Ca2Sb2O7 (calcium pyroantimonate) (Fd-3m) by DFT (r2SCAN) => magnetic moment 0.00 μ_B/atom
Lu-Ag-Pb compound LuAgPb (P-62m) by DFT (r2SCAN) => magnetic moment 0.00 μ_B/atom
Cl4 N3 Na5 (C2/m) by DFT (r2SCAN) => magnetic moment 0.00 μ_B/atom
α-CeIr2Si2 by DFT (r2SCAN) => magnetic moment 0.00 μ_B/atom
B19 VPt (Pmma) by DFT-PBE => magnetic moment 0.00 μ_B/atom
Rh2NiGe (Fm-3m) by DFT (r2SCAN) => magnetic moment 0.31 μ_B/atom [expt.: saturation moment per atom 0.1425 μB (4.2 K, magnetization)]
SbO(AsO4) (Pnma) by r²SCAN+rVV10 => magnetic moment 0.00 μ_B/atom
LiTiO(PO4) (P21/c) by DFT (r2SCAN) => magnetic moment 0.00 μ_B/atom
ThNI (thorium nitride iodide) (R-3m) by r²SCAN+rVV10 => magnetic moment 0.00 μ_B/atom
alpha-thorium(IV) chloride by DFT (r2SCAN) => magnetic moment 0.00 μ_B/atom
barium zinc nitride (Ba2ZnN2) (Ibam) by r²SCAN+rVV10 => magnetic moment 0.00 μ_B/atom
Cl1 Cu3 I2 (P2_1/c) by r²SCAN+rVV10 => magnetic moment 0.00 μ_B/atom
cesium copper sulfide (CsCu2S2) (I4/mmm) by DFT-PBE => magnetic moment 0.00 μ_B/atom
rubidium cadmium oxide (Rb4CdO3) (Cc) by DFT (r2SCAN) => magnetic moment 0.00 μ_B/atom
K2SnCl6 (potassium hexachlorostannate(IV)) (R-3) by r²SCAN+rVV10 => magnetic moment 0.00 μ_B/atom
Th-Pt-Al compound ThPt3Al2 (P6/mmm) by r²SCAN+rVV10 => magnetic moment 0.00 μ_B/atom